V<sub>6</sub>Fe<sub>7</sub> in R-3m / r2SCAN / bulk modulus: 156 GPa
CaPtZn in Cmcm / r2SCAN / bulk modulus: 87 GPa
GaSeCl in Pnnm / r²SCAN+rVV10 / bulk modulus: 23 GPa
MnAlSiO<sub>5</sub> in Pnma / r²SCAN+U / bulk modulus: 127 GPa
Y<sub>6</sub>Sb<sub>5</sub>Se in C2/m / r2SCAN / bulk modulus: 66 GPa
Ti6CN in P-31c / PBEsol / bulk modulus: 159 GPa
LaPd<sub>2</sub>Cu in Pnma / r2SCAN / bulk modulus: 107 GPa
V<sub>4</sub>Zn<sub>5</sub> in I4/mmm / r2SCAN / bulk modulus: 113 GPa
Lu<sub>7</sub>Y<sub>8</sub>RuO<sub>16</sub>(O<sub>2</sub>)<sub>8</sub> in Cm / r2SCAN / bulk modulus: 165 GPa
SrSn<sub>3</sub> in R-3m / PBEsol / bulk modulus: 42 GPa
Li2NiIn8 in P4/mmm / r2SCAN / bulk modulus: 50 GPa
Hg in P6/mmm / r2SCAN / bulk modulus: 20 GPa [expt.: Hg (solid, R-3m): bulk modulus 38.2 GPa (solid, below room temperature)]
Y<sub>3</sub>Cu<sub>2</sub>Ga<sub>9</sub> in Immm / r2SCAN / bulk modulus: 88 GPa
CsTeSe<sub>3</sub> in P2<sub>1</sub>/c / r2SCAN / bulk modulus: 14 GPa
VFe in Fd-3m / r2SCAN / bulk modulus: 162 GPa [expt.: VFe (Pm-3m): bulk modulus 176 GPa (ultrasonic pulse-echo)]
BaCaTe2 in R-3m / r²SCAN+rVV10 / bulk modulus: 37 GPa
CoTe<sub>2</sub>O<sub>5</sub> in Pnma / r²SCAN+U / bulk modulus: 52 GPa
MgPdZn in Cmcm / r2SCAN / bulk modulus: 83 GPa
Zr<sub>2</sub>NbB<sub>6</sub> in P6/mmm / r2SCAN / bulk modulus: 260 GPa
K<sub>2</sub>ZrO<sub>3</sub> in Pnma / r2SCAN / bulk modulus: 50 GPa
ordered Hf<sub>0.5</sub>Zr<sub>1.5</sub>C in P-3m1 / r2SCAN / bulk modulus: 124 GPa
GdMgCu<sub>4</sub> in F-43m / r2SCAN / bulk modulus: 100 GPa
TaNb4Sb4 in I4/m / r2SCAN / bulk modulus: 102 GPa
La<sub>2</sub>NiBi<sub>4</sub> in P-4m2 / r2SCAN / bulk modulus: 60 GPa